1. Rh3PdGa2 (No. 164): DFT-PBEsol density of states within about 0.2 eV of the Fermi level 0.652 states/eV per atom, shear modulus (Hill average) 60.79 GPa, Young's modulus (Hill average) 167.0 GPa, elastic constant C11 324.8 GPa, elastic constant C12 205.2 GPa, elastic constant C13 135.1 GPa
2. WTaAl2 (No. 65), in the TiTaAl2 lattice: DFT-PBEsol density of states within about 0.2 eV of the Fermi level 0.605 states/eV per atom, mean Fermi velocity 5.386 10⁵ m/s
3. FeGaGe (No. 216): rSCAN (remark: doubtful: a missing or small moment may come from starting with too little spin, or none) density of states within about 0.2 eV of the Fermi level 0.844 states/eV per atom, mean Fermi velocity 4.240 10⁵ m/s
4. HfFeIrTl (F-43m): PBEsol+SOC density of states within about 0.2 eV of the Fermi level 0.383 states/eV per atom
5. NiCu (No. 141), in the AuCu lattice: DFT-r2SCAN density of states within about 0.2 eV of the Fermi level 1.025 states/eV per atom, mean Fermi velocity 2.676 10⁵ m/s, spin polarisation near the Fermi level -65.85 %, largest spin moment on one atom 0.790 μB, Drude plasma energy (mean over directions) 5.720 eV, Drude plasma energy (in the basal plane) 5.772 eV
6. stannite Cu2MnSnS4, +1.5% (110) biaxial strain, out-of-plane dimension fixed: DFT-PBEsol density of states within about 0.2 eV of the Fermi level 0.153 states/eV per atom, spin polarisation near the Fermi level 26.64 %, largest spin moment on one atom 3.996 μB, energy relative to the unstrained cell 4.552 meV/atom, mean in-plane stress, positive in tension 2.411 GPa [observed: unstrained Cu2MnSnS4 (I-42m): ordered moment = 4.28 μB (single crystal, for Mn, 2 K, single-crystal neutron diffraction)]
7. GdSnC (No. 129), in the GdSnO lattice: PBEsol+SOC density of states within about 0.2 eV of the Fermi level 0.656 states/eV per atom, largest spin moment on one atom 6.655 μB, largest orbital moment on one atom, in size 0.016 μB
8. BaCuInSn (No. 160): DFT-HSE06 density of states within about 0.2 eV of the Fermi level 0.401 states/eV per atom, mean Fermi velocity 4.470 10⁵ m/s
9. SrMgYWO6 (No. 8): TM density of states within about 0.2 eV of the Fermi level 0.527 states/eV per atom
10. CuGaW2O6 (No. 146): HISS density of states within about 0.2 eV of the Fermi level 0.355 states/eV per atom
11. La3GaC (Pm-3m): DFT-r2SCAN density of states within about 0.2 eV of the Fermi level 0.618 states/eV per atom, shear modulus (Hill average) 38.24 GPa, Young's modulus (Hill average) 94.26 GPa, elastic constant C11 116.5 GPa, elastic constant C12 29.78 GPa, elastic constant C44 35.17 GPa
12. Ta3Rh5 (No. 65), (001) plane strained biaxially by -1.6%: LAK density of states within about 0.2 eV of the Fermi level 0.664 states/eV per atom
13. ScTaB4 (No. 191), in the ScVB4 lattice: WC density of states within about 0.2 eV of the Fermi level 0.142 states/eV per atom
14. Sc2Si (P63/mmc): DFT-r2SCAN density of states within about 0.2 eV of the Fermi level 1.262 states/eV per atom
15. LaTi2PdIr (No. 107): MS-B86bl density of states within about 0.2 eV of the Fermi level 0.772 states/eV per atom
16. ReMoS3Te (P3m1): DFT (LDA) density of states within about 0.2 eV of the Fermi level 0.348 states/eV per atom